1. GaAlN₂ (Cm, no. 8): DFT (PBEsol) shear modulus (VRH average) 112.9 GPa, polycrystalline Young's modulus (Hill) 284.1 GPa, highest phonon frequency at q = 0 for the cell used in the calculation 704.8 1/cm, ΔH_mix relative to AlN (P63mc) and GaN (P63mc) 5.434 meV/atom, Poisson's ratio (Hill) 0.258, Vickers hardness (empirical model) 17.05 GPa
2. InAgFr₂Cl₆ (Fm-3m, no. 225): DFT (PBEsol) shear modulus (VRH average) 11.85 GPa, polycrystalline Young's modulus (Hill) 31.67 GPa, elastic stiffness c11 47.19 GPa, elastic stiffness c12 24.56 GPa, elastic stiffness c44 12.23 GPa, Poisson's ratio (Hill) 0.336
3. Sc₄AsN₃ (Pm-3m, no. 221): PET-OMAD-S (machine-learned potential) shear modulus (VRH average) 114.8 GPa, polycrystalline Young's modulus (Hill) 274.0 GPa, highest phonon frequency at q = 0 for the cell used in the calculation 490.9 1/cm, Poisson's ratio (Hill) 0.194, vL (polycrystal) 8.142 km s⁻¹, speed of sound (shear waves, polycrystal) 5.018 km s⁻¹
4. InBiTe2 (R3m): DFT (PBEsol) shear modulus (VRH average) 15.44 GPa, polycrystalline Young's modulus (Hill) 39.80 GPa, elastic stiffness c11 45.33 GPa, elastic stiffness c12 19.51 GPa, elastic stiffness c13 24.28 GPa, elastic stiffness c33 60.73 GPa
5. CdAuZr₂ (P4mm, no. 99): SevenNet-0 (machine-learned potential) shear modulus (VRH average) 21.12 GPa, polycrystalline Young's modulus (Hill) 58.99 GPa, elastic stiffness c11 103.8 GPa, elastic stiffness c12 82.27 GPa, elastic stiffness c13 89.90 GPa, elastic stiffness c33 142.0 GPa
6. Al₃Cu₄W (P4/mmm, no. 123): EAM (force field) shear modulus (VRH average) 31.86 GPa, polycrystalline Young's modulus (Hill) 87.13 GPa, elastic stiffness c11 162.4 GPa, elastic stiffness c12 89.21 GPa, elastic stiffness c13 103.7 GPa, elastic stiffness c33 105.1 GPa
7. PtPdCa₂Ge₆ (Amm2, no. 38): PET-OMat-S (machine-learned potential) shear modulus (VRH average) 17.32 GPa, polycrystalline Young's modulus (Hill) 48.23 GPa, highest phonon frequency at q = 0 for the cell used in the calculation 241.8 1/cm, Poisson's ratio (Hill) 0.393, vL (polycrystal) 3.839 km s⁻¹, speed of sound (shear waves, polycrystal) 1.615 km s⁻¹
8. Ta2GaC (R3m): PET-OMAD-S (machine-learned potential) shear modulus (VRH average) 105.9 GPa, polycrystalline Young's modulus (Hill) 268.7 GPa, elastic stiffness c11 321.2 GPa, elastic stiffness c12 111.6 GPa, elastic stiffness c13 141.6 GPa, elastic stiffness c33 308.0 GPa
9. Pb₂Fe (I4/mcm, no. 140): hybrid DFT (HSE06) (remark: doubtful) shear modulus (VRH average) 23.53 GPa, polycrystalline Young's modulus (Hill) 61.34 GPa, elastic stiffness c11 86.55 GPa, elastic stiffness c12 41.08 GPa, elastic stiffness c13 31.67 GPa, elastic stiffness c33 87.08 GPa
10. AlGa₃InN₅ (Imm2, no. 44): PET-OMat-S (machine-learned potential) shear modulus (VRH average) 93.54 GPa, polycrystalline Young's modulus (Hill) 234.7 GPa, Poisson's ratio (Hill) 0.255, Vickers hardness (empirical model) 14.12 GPa, vL (polycrystal) 7.072 km s⁻¹, speed of sound (shear waves, polycrystal) 4.058 km s⁻¹
11. Ag₂Cu₄La (I4/mmm, no. 139): PET-OMAD-S (machine-learned potential) shear modulus (VRH average) 28.14 GPa, polycrystalline Young's modulus (Hill) 77.12 GPa, elastic stiffness c11 147.9 GPa, elastic stiffness c12 82.96 GPa, elastic stiffness c13 63.92 GPa, elastic stiffness c33 176.8 GPa
12. Hg₃STe₂ (Cc, no. 9): Stillinger-Weber (force field) shear modulus (VRH average) 16.30 GPa, polycrystalline Young's modulus (Hill) 44.01 GPa, highest phonon frequency at q = 0 for the cell used in the calculation 331.0 1/cm, Poisson's ratio (Hill) 0.350, vL (polycrystal) 2.959 km s⁻¹, speed of sound (shear waves, polycrystal) 1.422 km s⁻¹
13. sodium zinc antimonide (P6₃mc, no. 186): PET-OMat-S (machine-learned potential) shear modulus (VRH average) 25.38 GPa, polycrystalline Young's modulus (Hill) 63.23 GPa, elastic stiffness c11 77.54 GPa, elastic stiffness c12 32.15 GPa, elastic stiffness c13 23.83 GPa, elastic stiffness c33 62.26 GPa
14. Hf2TaAlC4 (Pmmm): SevenNet-l3i5 (machine-learned potential) shear modulus (VRH average) 147.4 GPa, polycrystalline Young's modulus (Hill) 366.5 GPa, Poisson's ratio (Hill) 0.243, vL (polycrystal) 6.301 km s⁻¹, speed of sound (shear waves, polycrystal) 3.672 km s⁻¹, Debye temperature from elastic constants 535.2 K
15. Zr3N4 (C2/m): DFT (PBEsol) shear modulus (VRH average) 115.5 GPa, polycrystalline Young's modulus (Hill) 289.7 GPa, Poisson's ratio (Hill) 0.254, vL (polycrystal) 7.726 km s⁻¹, speed of sound (shear waves, polycrystal) 4.440 km s⁻¹ [expt.: Zr3N4 (Pnma): Young's modulus = 171.5 GPa (film, mean of five paired hardness and modulus readings)]
16. TiHf₂S₃ (P-62c, no. 190): hybrid DFT (HSE06) shear modulus (VRH average) 105.2 GPa, polycrystalline Young's modulus (Hill) 258.4 GPa, highest phonon frequency at q = 0 for the cell used in the calculation 383.2 1/cm, ΔH_mix relative to TiS (P-6m2) and HfS (P-6m2) 16.40 meV/atom, Poisson's ratio (Hill) 0.228, vL (polycrystal) 5.926 km s⁻¹
17. Au3Mn2 (I4/mmm): SevenNet-0 (machine-learned potential) (remark: not the ground state) shear modulus (VRH average) 20.58 GPa, polycrystalline Young's modulus (Hill) 58.19 GPa, Poisson's ratio (Hill) 0.413
18. TaTi2W3 (P4/mmm): MACE-MPA-0 (machine-learned potential) shear modulus (VRH average) 47.01 GPa, polycrystalline Young's modulus (Hill) 129.5 GPa, elastic stiffness c11 257.3 GPa, elastic stiffness c12 137.0 GPa, elastic stiffness c13 139.9 GPa, elastic stiffness c33 235.8 GPa
19. Sn₂ZrS₆ (R-3, no. 148): DFT (LDA) shear modulus (VRH average) 21.27 GPa, polycrystalline Young's modulus (Hill) 53.96 GPa, elastic stiffness c11 116.6 GPa, elastic stiffness c12 38.26 GPa, elastic stiffness c13 19.34 GPa, elastic stiffness c33 33.88 GPa
20. Sn₂TiSrBa₂O₉ (P-3m1, no. 164): rigid-ion Morse (force field) shear modulus (VRH average) 90.22 GPa, polycrystalline Young's modulus (Hill) 227.2 GPa, elastic stiffness c11 286.6 GPa, elastic stiffness c12 98.41 GPa, elastic stiffness c13 88.06 GPa, elastic stiffness c33 293.7 GPa
21. Al₃AgTi (P3m1, no. 156): PET-MAD-S 1.6 (machine-learned potential) shear modulus (VRH average) 44.58 GPa, polycrystalline Young's modulus (Hill) 116.2 GPa, elastic stiffness c11 161.1 GPa, elastic stiffness c12 71.97 GPa, elastic stiffness c13 59.13 GPa, elastic stiffness c33 180.4 GPa
22. CaCuAl (P-62m): PET-MAD-S 1.6 (machine-learned potential) shear modulus (VRH average) 36.41 GPa, polycrystalline Young's modulus (Hill) 90.53 GPa, elastic stiffness c11 95.06 GPa, elastic stiffness c12 32.37 GPa, elastic stiffness c13 42.55 GPa, elastic stiffness c33 106.2 GPa
23. strontium carbonate (R3m, no. 160): SevenNet-0 (machine-learned potential) shear modulus (VRH average) 27.30 GPa, polycrystalline Young's modulus (Hill) 68.97 GPa, elastic stiffness c11 125.4 GPa, elastic stiffness c12 39.81 GPa, elastic stiffness c13 25.56 GPa, elastic stiffness c33 51.12 GPa [expt.: SrCO3 (strontianite (aragonite type), Pnma): shear modulus = 32 GPa (single crystal, 298 K, aggregate from single-crystal stiffnesses, Brillouin spectroscopy)]
24. NaBO2 (I-42d): MACE-MPA-0 (machine-learned potential) shear modulus (VRH average) 93.19 GPa, polycrystalline Young's modulus (Hill) 232.5 GPa, elastic stiffness c11 313.3 GPa, elastic stiffness c12 64.25 GPa, elastic stiffness c13 108.1 GPa, elastic stiffness c33 204.6 GPa